Computed values

Task: estimate the DFT-r2SCAN result for orthorhombic GaTi2Si3 (No. 38).
Answer: crystallographic density D_x 4.75 g/cm³, energy above the convex hull of competing phases 10 meV/atom, cohesive energy of the solid 4.90 eV atom⁻¹ and DOS at the Fermi level 0.32 per eV per atom

Task: estimate the DFT-r2SCAN result for a (20-23)-oriented hexagonal ZrHf surface (No. 187).
Answer: surface energy γ 1.94 J m-2

Q: What does DFT-r2SCAN give for tetragonal Zn5Fe4 (No. 139)?
A: The crystallographic density D_x is 7.92 g/cm³, the energy above the convex hull of competing phases is 13 meV/atom, the cohesive energy of the solid is 2.90 eV atom⁻¹ and the DOS at the Fermi level is 0.40 per eV per atom.

Q: What does the study of a defect (r2SCAN, against HSE06's band edges) give for a Sr dopant on a La site in monoclinic LaP7 (No. 14)?
A: The defect formation energy for a midgap Fermi level, minimized over the allowed atomic chemical potentials is 0.55 eV.

Task: estimate the DFT-r2SCAN result for a (112)-oriented tetragonal ULiCsF8 surface (No. 82).
Answer: surface energy γ 0.13 J m-2

Task: estimate the DFT-r2SCAN result for orthorhombic Mo2BC (No. 63).
Answer: modulus of elasticity in shear 196 GPa and modulus of elasticity in tension 493 GPa
In experiments on Mo2BC (Cmcm), the Young's modulus is 460 GPa (orthorhombic).

Task: estimate the RPA, on RPBE's structures result for a (111)-oriented L12 Pt3Nd surface.
Answer: CO adsorption energy (RPA) -1.61 eV

Q: What does DFT-r2SCAN give for a (010)-oriented triclinic Ta15Sr8PO48 surface (No. 1)?
A: The surface energy γ is 1.18 J m-2.

Q: What does DFT-r2SCAN give for monoclinic Na5P3O10 (No. 15)?
A: The calculated energy gap is 5.46 eV.

Q: What does DFT-r2SCAN give for the (11-20) surface of LaMgGa (P-62m)?
A: The surface energy γ is 1.04 J m-2.

Task: estimate the DFT-r2SCAN result for cubic AlIr2Mg (No. 225).
Answer: heat of formation -0.76 eV atom⁻¹

Q: What does DFT-r2SCAN give for CuSi2 (Fm-3m)?
A: The net spin moment is 0.00 μB per atom.

Task: estimate the r2SCANh result for orthorhombic InBiTe (No. 62).
Answer: calculated direct gap E_g^dir 1.29 eV, crystallographic density D_x 6.92 g/cm³ and energy above the convex hull of competing phases -10 meV/atom

Q: What does DFT-HSE06 give for ZnAlAsSe (I212121)?
A: The net spin moment is 0.00 μB per atom.

Q: What does r2SCAN+rVV10 give for a (010)-oriented orthorhombic MoSn8Pb7Te16 surface (No. 42)?
A: The surface energy γ is 0.43 J m-2.

Q: What does DFT-r2SCAN give for triclinic PbK2O2 (No. 2)?
A: The crystallographic density D_x is 4.68 g/cm³, the energy above the convex hull of competing phases is -9 meV/atom and the cohesive energy of the solid is 3.44 eV atom⁻¹.

Q: What does DFT-r2SCAN give for monoclinic Zn3K2O4 (No. 15)?
A: The modulus of elasticity in shear is 30 GPa and the modulus of elasticity in tension is 77 GPa.

Task: estimate the DFT-r2SCAN result for tetragonal double perovskite TaYBa2O6.
Answer: r2SCAN electronic dielectric constant 4.26

Task: estimate the optB86b-vdW result for rhombohedral GaGeTe (No. 166).
Answer: heat of formation -0.22 eV atom⁻¹

Q: What does DFT (LDA) give for Ru2B3 (P63/mmc)?
A: The heat of formation is -0.36 eV atom⁻¹.

Q: What does DFT-r2SCAN give for tetragonal W3Ta2 (No. 139)?
A: The modulus of elasticity in shear is 112 GPa and the modulus of elasticity in tension is 296 GPa.
Experiment gives Ta0.4W0.6 (alloy, Im-3m) a Young's modulus of 290 GPa (polycrystal, powder metallurgy, read from smoothed curve).

Task: estimate the DFT-r2SCAN result for tetragonal Pd5Mg2Th (No. 139).
Answer: atomic volume 17.1 Å^3/atom

Task: estimate the DFT-r2SCAN result for orthorhombic Al2BaO4 (No. 62).
Answer: calculated energy gap 3.47 eV
In the lab, Al2BaO4 (P63) shows an optical gap of 6.5 eV (roughly, at 10 K, by ultraviolet excitation spectroscopy, on a powder).

Task: estimate the r2SCAN+rVV10 result for the (100) surface of HfZr2Ge2 (P4/mbm).
Answer: E_vac − E_F 3.77 eV